Calculated properties

SrPdZn2 [Cmcm] by r²SCAN => states at the Fermi level per eV per atom of its element (Sr 4d) 0.81, states at the Fermi level per eV per atom of its element (Pd 4d) 0.15, states at the Fermi level per eV per atom of its element (Zn 3d) 0.007
RbUBr$_{6}$ [R$\bar{3}$] by r2SCAN+rVV10 => mean Bader basin volume (Rb) 30.6 Å³, mean Bader basin volume (U) 18.5 Å³, mean Bader basin volume (Br) 37.7 Å³
ScAgGa$_{2}$ [Pnma] by r²SCAN => colour CIELAB (L*) 81, colour CIELAB (a*) -2, colour CIELAB (b*) 1, colour CIELAB (C*) 2
Ag5PdF8 [I-4] by r²SCAN => gap slope with pressure 3.1 meV/GPa, calculated gap slope with log volume -0.20 eV, calculated least direct gap slope with log volume -0.34 eV, log moment slope with log volume 0.03, hydrostatic bulk modulus 64.0 GPa
NaTl-type LiGa by r²SCAN => volume 14.7 Å³/atom; vs observed: volume = 14.54 Å³/atom (diffraction)
Ba$_{3}$Cr$_{2}$TaO$_{9}$ [Ama2] by r2SCAN+U => nearest neighbours (Cr–O) 1.92 Å, nearest neighbours (Ta–O) 1.98 Å, nearest neighbours (Ba–O) 2.82 Å
NaNpMoO6 [P-31c] by r²SCAN => calculated band gap 0.00 eV
beta-CsBiS2 [P21/c] by r2SCAN+SOC => valence spin splitting 0.00 meV, valence spin splitting coefficient α 0.00 eV Å, conduction spin splitting 0.00 meV, conduction spin splitting coefficient α 0.00 eV Å
La$_{3}$Co$_{2}$B$_{2}$N$_{3}$ [I4/mmm] by r²SCAN => plasma frequency 2.41 eV, rms Fermi velocity 3.62 ×10⁵ m/s, resistivity times mean free path 32.8 ×10⁻¹⁶ Ω m², lowest plasma frequency 1.96 eV, highest plasma frequency 2.61 eV, resistivity times mean free path along best axis 26.7 ×10⁻¹⁶ Ω m²
ZnVO$_{3}$ [P$\bar{1}$] by r2SCAN+U => elastic constant (C24) -2.7 GPa, elastic constant (C25) -17.1 GPa, elastic constant (C26) 20.5 GPa, elastic constant (C34) 5.0 GPa, elastic constant (C35) -16.8 GPa, elastic constant (C36) 9.2 GPa
C$_{5}$H$_{4}$NI [Fdd2] by r2SCAN+rVV10 => electron density of states mass 6.5 m_e, effective density of conduction states at 300 K 4.2e+20 per cm³, distance to the next conduction band 0.20 eV, hole mass 1.6 m_e, hole density of states mass 5.9 m_e, effective density of valence states at 300 K 3.6e+20 per cm³
Rb$_{4}$CuCo$_{2}$O$_{7}$ [P$\bar{1}$] by r2SCAN+U shifted to the HSE06 gap => onset of direct absorption at 1 per μm 2.91 eV, calculated onset above band gap 0.09 eV, onset of direct absorption at 10 per μm 3.44 eV, direct absorption at 589 nm 0.00 per μm, efficiency of an ideal solar cell 0.5 μm thick by direct absorption 2.7 %
CsPHS3 [Cm] by r2SCAN+rVV10 => field gradient Vzz (H) 1.09 ×10²¹ V/m², field gradient's asymmetry (H) 0.17, quadrupole coupling size (H) 0.075 MHz, highest NQR line (H) 0.060 MHz
V$_{7}$Ni$_{6}$ [R$\bar{3}$m] by r²SCAN => mean Bader charge (V) 0.70 e, mean Bader charge (Ni) -0.82 e
Ti4C3As [P63/mmc] by r²SCAN => shear modulus 118 GPa, Young's modulus 299 GPa, Poisson ratio 0.27, density 5.38 g/cm³, hydrostatic bulk modulus 214 GPa, universal anisotropy index 0.48
Ca$_{2}$Ni$_{2}$Sn [Cmmm] by r²SCAN => nearest neighbours (Ni–Ni) 2.33 Å, nearest neighbours (Ni–Sn) 2.67 Å, nearest neighbours (Ca–Ni) 2.95 Å
Pd6ZnAl [P4/mmm] by r²SCAN => elastic constant (C11) 200 GPa, elastic constant (C12) 164 GPa, elastic constant (C13) 163 GPa, elastic constant (C33) 201 GPa, elastic constant (C44) 72.2 GPa, elastic constant (C66) 72.8 GPa
Cu$_{3}$SbS$_{4}$ [P$\bar{4}$3m] by r²SCAN => elastic constant (C11) 100 GPa, elastic constant (C12) 65.8 GPa, elastic constant (C44) 36.7 GPa
BiGa$_{2}$AlO$_{6}$ [C2/c] by r²SCAN => gap slope with pressure -26.2 meV/GPa, calculated gap slope with log volume 1.80 eV, calculated least direct gap slope with log volume 1.80 eV, hydrostatic bulk modulus 68.8 GPa
Cs$_{13}$Nb$_{2}$In$_{6}$As$_{10}$ [P$\bar{1}$] by r2SCAN+rVV10 => formation energy -0.63 eV/atom
Sc$_{2}$MgCBi [P4/mmm] by r²SCAN (remark: metallic, and in good metals electrons carry most of the heat) => bulk over shear modulus 1.33, longitudinal sound speed 5.57 km/s, transverse sound speed 3.41 km/s, mean sound speed 3.77 km/s, Debye temperature 423 K, minimum lattice thermal conductivity 0.98 W/(m K)
NiPt [P$\bar{1}$] by r²SCAN => volume 13.2 Å³/atom
Y5Se [Cm] by r²SCAN => plasma frequency 1.47 eV, rms Fermi velocity 2.04 ×10⁵ m/s, resistivity times mean free path 49.7 ×10⁻¹⁶ Ω m², lowest plasma frequency 1.07 eV, highest plasma frequency 1.87 eV, resistivity times mean free path along best axis 33.7 ×10⁻¹⁶ Ω m²
C14 ZrOs$_{2}$ by r²SCAN => absorption of a small sphere in water (400 to 700 nm) 10 μm²/μm³, absorption of a small sphere in water (700 to 1350 nm) 3.2 μm²/μm³